Computed values

## tetragonal EuIrGe3 (I4mm)
r2SCAN+rVV10 results
formation energy: -0.7 eV/atom

## strontianite (SrCO3) (Pnma)
B3LYP results
bulk modulus: 59 GPa
experiment: bulk modulus = 59 GPa (strontianite (aragonite type), single crystal, 298 K, adiabatic, aggregate from single-crystal stiffnesses, Brillouin spectroscopy)

## CsYTe3O8 (R-3)
r2SCANh results
lattice constant a: 7.314 Å
lattice constant c: 29.103 Å
experiment: a = 7.377, c = 28.933 Å (298 K, diffraction)

## PtHg (P4/mmm)
BLYP results
formation energy: 0.3 eV/atom

## B2 TmAu
revPBE results
lattice constant a: 3.578 Å
experiment: a = 3.516 Å (CsCl type, 298 K)

## FeAl2O4 spinel
RPBE results
lattice constant a: 8.280 Å
experiment: a = 8.12 Å (H1_1 (spinel type), diffraction)

## rock-salt CrN (Fm-3m)
r²SCAN results
formation energy: -0.9 eV/atom
experiment: formation enthalpy = -0.6379 eV/atom (298 K)

## tetragonal ThOSe (P4/nmm), structure from r2SCAN relaxation
r2SCANh results
theoretical least direct gap: 1.77 eV
experiment: band gap = 1.65 eV (single crystal, single-crystal optical absorption)

## Ni3(BO3)2 kotoite, structure from r2SCAN with a Hubbard U correction
G0W0@r2SCAN results
remark: by VASP
theoretical band gap: 4.8 eV

## spinel ZnCr2O4
revTPSS results
remark: in its own antiferromagnetic order
magnetic moment: 0.0 μB/atom

## cubic Ni2TiIn (Fm-3m)
HSE06+D3 results
formation energy: -0.4 eV/atom
experiment: formation enthalpy = -0.2954 eV/atom (298 K, direct reaction calorimetry)

## zircon-type TbVO4
HSE results
remark: 4f levels left out
theoretical least direct gap: 4.59 eV

## hexagonal Pd2Ge
vdW-DF2 results
magnetic moment: 0.0 μB/atom

## titanite-type CaSi2O5
PBE+D3 results
lattice constant a: 6.366 Å
lattice constant b: 8.421 Å
lattice constant c: 6.580 Å
cell angle β: 113.26 degrees
experiment: a = 6.342 Å (single crystal, single-crystal X-ray diffraction at room pressure, on the paper's own axes)

## type-I clathrate Ba4Cu3Ge20
BEEF-vdW results
volume: 24 Å³/atom
experiment: volume = 22.53 Å³/atom (diffraction)

## beta-UO3
r2SCAN+rVV10 results
remark: it relaxed far from the starting structure
theoretical least direct gap: 1.94 eV
experiment: band gap = 2.17 eV (experimental value quoted from Idriss)

## L12 Pd3Sn
B3LYP results
formation energy: -0.5 eV/atom

## cubic EuB6 (Pm-3m)
BLYP results
formation energy: -0.5 eV/atom

## cubic KTaO3
PBE0 results
theoretical band gap: 4.3 eV
experiment: band gap = 3.5 eV (n-type)

## EuMg2Sb2 (P-3m1)
r2SCAN0 results
volume: 30 Å³/atom
experiment: volume = 29.49 Å³/atom (diffraction)

## cubic CeRu4Sb12 (Im-3)
HSE results
magnetic moment: 0.0 μB/atom

## orthorhombic PbHfO3 (Pbam)
r²SCAN results
bulk modulus: 135 GPa
experiment: bulk modulus = 142 GPa (orthorhombic perovskite)

## Tl2S (R3)
MS2 results
volume: 29 Å³/atom
experiment: volume = 28.71 Å³/atom (diffraction)

## hexagonal YGa2 (P6/mmm)
vdW-DF3-opt2 results
formation energy: -0.7 eV/atom
experiment: formation enthalpy = -204.3 kJ/mol (powder, high-temperature direct synthesis calorimetry)